| formula | symmetry | method | result | measured |
|---|---|---|---|---|
| Heusler Ni2HfAl | - | PBEsol | unit-cell parameter a 6.020 Å | a = 6.081 Å (Cu2MnAl type) |
| rutile TiO2 | P42/mnm | PBE | unit-cell parameter a 4.642 Å; c lattice constant 2.963 Å | a = 4.593 Å (rutile) |
| Ca5(BO3)3F | Cm, No. 8 | optB88-vdW | unit-cell parameter a 8.135 Å; lattice parameter b 16.090 Å; c lattice constant 3.528 Å; lattice angle β 100.64 ° | a = 8.129, b = 16.051, c = 3.539 Å (diffraction structure determination, on the paper's own axes) |
| hcp Os | - | OFR2 | unit-cell parameter a 2.730 Å; c lattice constant 4.310 Å | a = 2.735, c = 4.318 Å (hcp) |